As measured, MgGa (I41/a) has a volume of 19.16 Å³/atom (diffraction). GGA-PBE gives MgGa (P4/mmm) an average volume per atom of 19.2 Å³/atom.